Calculated properties

1. 2H-tungsten(IV) selenide, applied [11-20]–[1-100] shear of +3.38%: r2SCAN meta-GGA harmonic average of the effective mass of holes over crystal directions 0.841 m0; vs experimental value: WSe2 (1H monolayer, P63/mmc): hole mass = 0.42 m_e (monolayer, doped, scanning SET compressibility)
2. Br<sub>2</sub>I<sub>2</sub>Pt (space group Cmmm): TASK harmonic average of the effective mass of holes over crystal directions 1.016 m0
3. As<sub>4</sub>Ca (space group P2<sub>1</sub>/c): DFT (PBEsol) harmonic average of the effective mass of holes over crystal directions 0.607 m0, VRH shear modulus G 14.79 GPa, VRH-averaged elastic modulus E 39.58 GPa, VRH Poisson's ratio 0.338, polycrystalline longitudinal sound velocity 3.781 km/s
4. nitronium nitrate (N2O5) (space group P63/mmc), at 1 GPa: r2SCAN+D3(BJ) (remark: doubtful) harmonic average of the effective mass of holes over crystal directions 3.025 m0
5. C<sub>2</sub>CdN<sub>2</sub>Se<sub>2</sub> (space group P2<sub>1</sub>/c): rVV10 harmonic average of the effective mass of holes over crystal directions 1.219 m0, highest Γ-point phonon frequency of the simulation cell 2102 cm^-1
6. C<sub>6</sub>H<sub>3</sub>F<sub>3</sub> (space group C2/c): r2SCAN+D3(BJ) (remark: doubtful) harmonic average of the effective mass of holes over crystal directions 6.914 m0
7. BrF<sub>4</sub>NO (space group I4cm), 1 GPa: HSE06+D3 (remark: doubtful: two programs disagree under rev-vdW-DF2) harmonic average of the effective mass of holes over crystal directions 7.966 m0
8. TlZn2I5 (space group C2), on the lattice of CsZn2I5: HSE06 hybrid DFT (remark: doubtful) harmonic average of the effective mass of holes over crystal directions 2.051 m0
9. SSeZn<sub>2</sub> (space group Cm): MS2 harmonic average of the effective mass of holes over crystal directions 0.445 m0
10. lead diiodide, 2D form: r2SCAN meta-GGA harmonic average of the effective mass of holes over crystal directions 1.280 m0
11. KOTl (space group C2/m), uniaxial strain ε = -0.8% along [100]: DFT (PBEsol) harmonic average of the effective mass of holes over crystal directions 1.534 m0
12. bismuth oxyselenide (space group I4/mmm), uniaxial strain ε = +0.75% along [100]: OFR2 harmonic average of the effective mass of holes over crystal directions 0.516 m0; vs experimental value: unstrained Bi2O2Se (I4/mmm): hole mass = 0.3 m_e (single crystal, transverse, ARPES)
13. AgTlGeF6 (space group F-43m): DFT-LDA (remark: doubtful) harmonic average of the effective mass of holes over crystal directions 2.333 m0
14. AuClS<sub>2</sub> (space group C222<sub>1</sub>), uniaxial strain ε = +1% along [100]: PBEsol+D3 harmonic average of the effective mass of holes over crystal directions 1.565 m0
15. CoAu3C6N6 (space group P-31m): PBEsol+U harmonic average of the effective mass of holes over crystal directions 0.921 m0
16. O<sub>6</sub>PbSrTe (space group P312): r2SCAN meta-GGA harmonic average of the effective mass of holes over crystal directions 4.539 m0, VRH shear modulus G 41.27 GPa, VRH-averaged elastic modulus E 107.5 GPa, elastic constant C<sub>11</sub> 199.5 GPa, elastic constant C<sub>12</sub> 105.9 GPa